DFT results

In experiments on ZnC4N4H2S6 (Pbcn), the volume is 16.62 Å³/atom (293 K, diffraction). r2SCAN+rVV10 predicts that ZnC4N4H2S6 (space group Pbcn) has a V/N of 16.2 Å3/atom. Experiment gives C2H9AsN4O4S (P-1) a volume of 10.75 Å³/atom (295 K, diffraction). r2SCAN+rVV10 gives C2H9AsN4O4S (space group P-1) a V/N of 10.2 Å3/atom. r2SCAN+rVV10 predicts that C12H8Br2O2S (space group C2/c) has a V/N of 12.2 Å3/atom. r2SCAN+rVV10 gives C12H16N2O4S2 (space group P2_1) a V/N of 9.6 Å3/atom. Measurements on CuCl (P63mc) find a volume of 21.25 Å³/atom (diffraction). r²SCAN predicts that NaCl-type copper monochloride has a V/N of 16.4 Å3/atom. r²SCAN predicts that Ti2Nb4Al3C3 (space group C2/c) has a V/N of 14.3 Å3/atom. r²SCAN gives La3RhGa3Sn2 (space group P-62m) a V/N of 24.9 Å3/atom. r²SCAN gives La3Rh2Zn2Si4 (space group Immm) a V/N of 20.3 Å3/atom. r²SCAN gives MgMn3Pd6 (space group P-1) a V/N of 15.0 Å3/atom. r²SCAN gives CsCe2(PO4)3 (space group R-3c) a V/N of 17.1 Å3/atom. Experiment gives NiSb (P63/mmc) a volume of 17.22 Å³/atom (diffraction). r²SCAN predicts that hexagonal nickel monoantimonide has a V/N of 17.1 Å3/atom. r2SCAN+U+rVV10 gives CuN4H12I4 (space group C2/m) a V/N of 14.9 Å3/atom. As measured, Pb2SiS4 (P21/c) has a volume of 24.43 Å³/atom (diffraction). r²SCAN gives lead thiosilicate (space group P2_1/c) a V/N of 25.9 Å3/atom. When CuSO4 (Pnma) is measured, the volume is 11.27 Å³/atom (100 K, diffraction). r²SCAN predicts that CuSO4 (space group P-42c) has a V/N of 12.8 Å3/atom. r²SCAN predicts that Mg2IrH7 (space group R-3m) has a V/N of 10.1 Å3/atom. r²SCAN predicts that Sc6RuAs2 (space group P-62m) has a V/N of 20.1 Å3/atom. r²SCAN gives Y3PdGa12 (space group P4/mmm) a V/N of 18.4 Å3/atom. r²SCAN predicts that Na3Th(CO3)4 (space group R32) has a V/N of 12.3 Å3/atom. r²SCAN gives ZrMnAs2 (space group P4/nmm) a V/N of 17.4 Å3/atom. r2SCAN+rVV10 predicts that SrBi2Se4 (space group R-3m) has a V/N of 29.5 Å3/atom. r²SCAN gives La3Rh2In3Ge (space group P-62m) a V/N of 24.2 Å3/atom. r²SCAN predicts that La3ScIn4 (space group P4/mmm) has a V/N of 28.6 Å3/atom. r²SCAN predicts that Sc4CoCu2Zn (space group R-3m) has a V/N of 17.0 Å3/atom. r²SCAN gives La2Mg15Zn2 (space group R-3m) a V/N of 23.7 Å3/atom. r²SCAN gives Co2NiGa (space group Cmcm) a V/N of 11.4 Å3/atom. r²SCAN gives La2Pd5Sn2 (space group P4/mmm) a V/N of 21.3 Å3/atom. r²SCAN gives Ta2NbZn (space group P4/mmm) a V/N of 17.0 Å3/atom. r²SCAN predicts that Tc2SbO6 (space group C2/c) has a V/N of 12.0 Å3/atom. r²SCAN gives CaPt2AlSn (space group P4/nmm) a V/N of 20.2 Å3/atom. r²SCAN predicts that calcium zinc oxysulfide (space group Cmc2_1) has a V/N of 17.6 Å3/atom. r2SCAN+rVV10 predicts that Cs2UAs2S6 (space group C2/m) has a V/N of 31.3 Å3/atom. r²SCAN gives YMnRuP2 (space group I-4m2) a V/N of 15.4 Å3/atom.